Computed values

* LiPt2 in #164: r2SCAN+D4 crystallographic density D_x 15.43 g/cc, decomposition energy ΔE_d (compound minus competing phases) 143 meV per atom, density of states at the Fermi level 0.44 per eV per atom
* CaBe2Ge2-type ThCo2P2: r²SCAN atomic volume 14.7 Å^3/atom
* NiIrSb2 in #58: r²SCAN calculated bandgap energy 0.00 eV
* Cr3Ir2Au2 in #139: r²SCAN atomic volume 14.9 Å^3/atom
* NiCuZn2Sb in #156: r2SCAN+rVV10 crystallographic density D_x 8.07 g/cc, decomposition energy ΔE_d (compound minus competing phases) 159 meV per atom, cohesive energy E_c 3.07 eV per atom, density of states at the Fermi level 0.22 per eV per atom
* SrZn2N2 in #164: HSE06 calculated direct gap E_g^dir 1.65 eV, calculated band gap with SOC 1.65 eV, crystallographic density D_x 6.09 g/cc, decomposition energy ΔE_d (compound minus competing phases) 14 meV per atom; vs experiment: band gap = 1.6 eV (powder)
* Ta3C2 in #166: r²SCAN atomic volume 12.7 Å^3/atom
* Sc3VO in P4/mmm: r²SCAN calculated bandgap energy 0.00 eV
* TaS2I2 in #12: G0W0 from r2SCAN (with r2SCAN's spin-orbit coupling added) calculated lowest direct energy gap at the G0W0 level including spin–orbit interaction 2.65 eV, calculated G0W0+SOC direct–fundamental gap difference 0.05 eV
* Sm4(HO2)(SeO4)4(OH)3 in #1: DD-r2SCANH (remark: 4f levels left out) calculated bandgap energy 6.45 eV
* Be8BCl3F16 in #3: HSE06 calculated direct gap E_g^dir 6.42 eV
* TiFeRuSi in #216: the study of doping limits (r2SCAN, against HSE06's band edges) lowest Fermi level attainable by p-type doping, referenced to the VBM -0.54 eV, depth of the n-type pinning level below the bottom of the conduction band 0.64 eV
* Li2MgSnSe4 in P2/m: r2SCAN+rVV10 net magnetization 0.00 Bohr magnetons per atom
* Ba2CBi in #9: r2SCAN+rVV10 atomic volume 34.2 Å^3/atom
* Pt3Tl2 in P63/mmc: r²SCAN incompressibility 92 GPa
* hexagonal Ni3Sn, (11-20) surface plane, treated as non-magnetic: r²SCAN electron work function 4.27 eV
* gillespite I (BaFeSi4O10): r2SCAN+U modulus of rigidity 29 GPa, Young's modulus E 77 GPa
* MgZr12C8O8 in #166: r²SCAN net magnetization 0.00 Bohr magnetons per atom
* SbP in P2/m: r2SCAN+rVV10, with faces that a learned potential relaxed and DFT didn't formation energy of a 5 nm nanoparticle from MLIP-relaxed slabs (no DFT relaxation) 0.167 eV per atom
* InGaN2 in P-4m2: r²SCAN calculated bandgap energy 0.64 eV; vs experiment: In0.5Ga0.5N (alloy, wurtzite, P63mc): band gap = 1.75 eV (film, 295 K, optical absorption)
* pyrochlore aluminum fluoride, (1 1 0) surface plane: r²SCAN surface energy γ 0.91 J/m^2
* Zn2Sc3In5Sn2O18 in #143: r²SCAN E_b (hydrogenic donor) 22.5 meV, effective Bohr radius of a hydrogenic donor 21.3 Å
* Ag4Be8Si3O16 in #164: HSE06 formation enthalpy -2.17 eV per atom
* Hg2Cd9 in P-6m2: r2SCAN+rVV10, with faces that a learned potential relaxed and DFT didn't formation energy of a 5 nm nanoparticle from MLIP-relaxed slabs (no DFT relaxation) 0.120 eV per atom
* La2MgZrO6 in #14: r²SCAN crystallographic density D_x 6.14 g/cc, decomposition energy ΔE_d (compound minus competing phases) 5 meV per atom, cohesive energy E_c 6.83 eV per atom
* PrNiGa in #62, (2 1 0) surface plane, treated as non-magnetic: r²SCAN surface energy γ 1.28 J/m^2
* MgSc4Al6O16 in #8: HSE06 calculated bandgap energy 6.07 eV
* CaNi2O3(O2) in #59: r2SCAN+U net magnetization 0.00 Bohr magnetons per atom
* K3Y15Sn4Se14 in P-1: r²SCAN crystallographic density D_x 5.15 g/cc, decomposition energy ΔE_d (compound minus competing phases) 7 meV per atom, cohesive energy E_c 4.93 eV per atom, density of states at the Fermi level 0.21 per eV per atom
* WO3 in I-42d: r²SCAN electron self-trapping energy 0.18 eV, separation between the self-trapped electron level and the bottom of the conduction band 0.76 eV
* stannite Cu2HgSnSe4: HSE06 calculated bandgap energy 0.30 eV; vs experiment: band gap = 0.17 eV (stannite, 300 K, direct)
* PtCu6Ga in #225, (1 1 1) surface plane: r²SCAN (remark: on the PtCu3 side of (111), next to Cu and Pt) final-state energy for H2 dissociation onto adjacent sites (r2SCAN) -0.45 eV